Task: estimate the PET-OMat-S (machine-learned potential) result for V2WNb [Fm-3m, cubic] (remark: without LO-TO splitting).
Answer: highest zone-center phonon 259 cm-1

Q: What does PET-MAD-S 1.6 (machine-learned potential) give for TiTaSi2 [Pmm2, orthorhombic] (remark: without LO-TO splitting)?
A: The highest zone-center phonon is 436 cm-1.

Task: estimate the PBE+D3(BJ) result for AlB2N3 [P63/mmc] (at 6 GPa) (remark: without LO-TO splitting).
Answer: highest zone-center phonon 1453 cm-1

Task: estimate the SevenNet-l3i5 (machine-learned potential) result for AlBN2 [R3m, rhombohedral] (ε_biax = -1% in the (0001) plane) (remark: without LO-TO splitting).
Answer: highest zone-center phonon 952 cm-1

Task: estimate the PET-OMat-S (machine-learned potential) result for ZrSiC2 [Pm, monoclinic] (remark: without LO-TO splitting).
Answer: highest zone-center phonon 881 cm-1

Q: What does DFT (PBE) give for hcp copper (remark: without LO-TO splitting)?
A: The highest zone-center phonon is 260 cm-1.

Q: What does DFT (PBE) give for TiSiC2 [P63mc, hexagonal] (remark: without LO-TO splitting)?
A: The highest zone-center phonon is 780 cm-1.

Q: What does DFT (PBEsol) give for hexagonal cadmium telluride (remark: without LO-TO splitting)?
A: The highest zone-center phonon is 145 cm-1.
Experimentally, CdTe (F-43m) has a highest zone-centre phonon of 141 cm⁻¹ (Raman scattering).

Task: estimate the PBE+D3(BJ) result for monoclinic indium monoselenide (ε_biax = +1.2% in the (001) plane) (remark: without LO-TO splitting).
Answer: highest zone-center phonon 206 cm-1
Experimentally, unstrained InSe (γ (3R), R3m) has a highest zone-centre phonon of 225 cm⁻¹ (single crystal, A1 nonpolar mode, Raman scattering).

Q: What does DFT (PBE) give for InAlSb2 [P-4m2] (+1.5% shear strain between [001] and [110]) (remark: without LO-TO splitting)?
A: The highest zone-center phonon is 302 cm-1.

Q: What does CHGNet 0.3.0 (machine-learned potential) give for AlZn [Pmma] (remark: without LO-TO splitting)?
A: The highest zone-center phonon is 261 cm-1.

Task: estimate the DFT (r2SCAN) result for B2 NiZn (-1.2% [001] uniaxial strain) (remark: without LO-TO splitting).
Answer: highest zone-center phonon 251 cm-1